First-principles data

According to r2SCAN+SOC, orthorhombic TiPtAu7 (Imm2) has a formation enthalpy of -0.1 eV atom⁻¹. At the DFT (r2SCAN) level, tetragonal Ba3AlO4F (I4/mcm) (fixed Sr3AlO4F cell) shows a mean nearest-neighbour distance of 2.116 Å and a mean radius of the first coordination shell around the barium site of 2.689 Å. At the mBEEF level, trigonal Al3B5N5As3 (P3m1) shows a mean atomic volume of 11 Å³/atom. At the DFT (r2SCAN) level, tetragonal UPt2Ge2 (P4/nmm) shows a mean atomic volume of 19 Å³/atom. At the DFT (PBEsol) level, triclinic RbPH (P1) (fixed CsPH cell) shows a bulk modulus B of 6 GPa. At the optB88-vdW+U+SOC level, monoclinic Ba2UAg2S5 (C2/m) shows a conduction-band effective mass of 0.51 mₑ. At the PET-OMat-S (machine-learned potential) level, tetragonal CaPt2ZnSn (P4/nmm) shows a min. optical phonon freq. at Γ (imag. as negative) of 37.44 1/cm. According to MS1, tetragonal CeIrSn3 (I4mm) (fixed CeIrGe3 cell) has a net spin moment of 0.2 Bohr magnetons per atom. At the PET-OMAD-S (machine-learned potential) level, trigonal CV2 (P-3m1) (biaxial ε∥ = +1%, (11-20) plane) shows a strain energy Es of 3.168 meV per atom and an average in-plane stress (tensile positive) of 4.641 GPa. At the DFT (r2SCAN) level, Ti2Al3Co3 (R-3m) shows a VRH shear modulus G of 96.82 GPa, an E_Hill of 241.4 GPa, a c11 of 301.8 GPa, a c12 of 82.65 GPa, a c13 of 82.72 GPa and a c33 of 329.8 GPa. According to DFT (r2SCAN), orthorhombic SrNi2Ga2 (Fddd) has an electronic density of states near the Fermi level (within about 0.2 eV) of 0.547 states/eV per atom and a relative total energy (I4/mmm phase taken as zero) of -19.49 meV per atom. According to MACE-MPA-0 (machine-learned potential), trigonal Ca3Al3Sn2NbO14 (P321) has a mean atomic volume of 13 Å³/atom. At the DFT (r2SCAN) level, orthorhombic Au4CuGa (Cmmm) shows a lattice parameter along the a axis of 4.130 Å, a length of lattice vector b of 11.35 Å, a lattice constant c of 4.133 Å, a crystal density of 15.80 g cm⁻³ and a mean nearest-neighbour distance of 2.707 Å. At the DFT (LDA) level, tetragonal Al2TeS (P4/mmm) (fixed Hg2TeS cell) shows an electronic density of states near the Fermi level (within about 0.2 eV) of 0.395 states/eV per atom and a Fermi-surface average of vF of 8.073 10⁵ m/s. According to WC, tetragonal Na2PbSiSe4 (I-42m) has a mean atomic volume of 31 Å³/atom. At the optB88-vdW level, trigonal BaZn2As2 (P-3m1) shows an optical absorption threshold at 10 per micron of 1.382 eV, a spectral reflectance at 589 nm of 42.22 %, a real part of the complex refractive index at 589 nm of 3.849, an absorption index k at 589 nm of 1.770, a real part of the complex refractive index at 193 nm of 0.984 and an absorption index k at 193 nm of 2.119. At the DFT (r2SCAN) level, Mn2Zn3Al3 (Pmmm) shows an electronic density of states near the Fermi level (within about 0.2 eV) of 0.302 states/eV per atom, a spin polarization P close to the Fermi level of -23.78 % and a maximum site-projected spin moment of 3.166 μB. According to rVV10, tetragonal C5H12Se4 (I-4) has a min. optical phonon freq. at Γ (imag. as negative) of 39.56 1/cm. According to DFT (PBEsol), monoclinic Mg3Nb2O8 (C2/m) has a VRH shear modulus G of 53.78 GPa, an E_Hill of 139.6 GPa, a median energy of optical excitations of 8.078 eV, an isotropic Poisson ratio (VRH) of 0.298 and a polycrystalline P-wave velocity of 6.664 km s⁻¹. At the EAM (force field) level, monoclinic Fe2PtPd4Ni5 (Pm) shows a bulk modulus B of 161 GPa. According to vdW-DF, rhombohedral Y3C (R-3m) has an electronic density of states near the Fermi level (within about 0.2 eV) of 1.121 states/eV per atom and a Fermi-surface average of vF of 1.838 10⁵ m/s. When ScPb2TaO6 (Fm-3m) at ambient pressure is measured, a = 8.136 Å (powder X-ray diffraction). At the hybrid DFT (HSE06) level, cubic double perovskite ScPb2TaO6 (under 6 GPa pressure) shows a lattice parameter along the a axis of 8.043 Å, a crystal density of 9.398 g cm⁻³, a mean nearest-neighbour distance of 2.150 Å, a smallest first-neighbour distance of tantalum of 1.964 Å, a distance from tantalum to the furthest atom in its first coordination sphere of 1.964 Å and a (V − V0)/V0 of -3.175 %. According to DFT (PBEsol), MgCd2Te3 (C222) (C222 order with 27% unlike pairs) has an energy relative to the C2 ordering of 0.057 meV per atom. At the DFT (PBEsol) level, Hf2PdNi3Al2 (P3m1) (-1.5% uniaxial strain along [11-20]) shows a mean atomic volume of 15 Å³/atom. According to DFT (r2SCAN), trigonal NaCaLaBr6 (P3) has a VRH shear modulus G of 14.53 GPa, an E_Hill of 38.28 GPa, a c11 of 50.10 GPa, a c12 of 22.35 GPa and a c13 of 30.53 GPa. According to DFT (r2SCAN), orthorhombic TaWIr3Co3 (Amm2) (under 10 GPa pressure) has a mean atomic volume of 13 Å³/atom. At the DFT (PBEsol) level, MgReS4 (Cmmm) shows a calculated VBM–CBM gap of 0.0 eV. At the DFT (r2SCAN) level, tetragonal Nb3W4Mo (P4/mmm) shows a lattice parameter along the a axis of 3.207 Å, a lattice constant c of 12.89 Å, a crystal density of 13.91 g cm⁻³ and a mean nearest-neighbour distance of 2.771 Å. At the DFT (PBEsol) level, tetragonal CdPb4S3Se2 (I4/mmm) shows a mean atomic volume of 26 Å³/atom. According to r2SCAN+rVV10, orthorhombic Ti5Ir6Al (Immm) has an electronic density of states near the Fermi level (within about 0.4 eV) of 0.570 states/eV per atom. At the PET-MAD-S 1.6 (machine-learned potential) level, tetragonal TaNbWRu3 (P4mm) (remark: without LO-TO splitting) shows a highest Γ-point phonon frequency of 209 1/cm. According to MACE-MPA-0 (machine-learned potential), tetragonal CaHfPb2O6 (P4mm) has a mean atomic volume of 15 Å³/atom.